Simulation summary

OFR2 gives Ru3IrNiAl5 [P4mm] a volume of 13 A^3/atom.
rVV10 predicts that C8H7BrO2 [P-1] (at 8 GPa) has a volume of 8 A^3/atom. In experiments on C8H7BrO2 (P-1) at ambient pressure, the volume is 10.70 Å³/atom (173 K, diffraction).
PBEsol gives MnCoF6 [R-3] a volume of 12 A^3/atom.
r²SCAN gives Mn3Ge [P63/mmc] (remark: doubtful) a volume of 14 A^3/atom.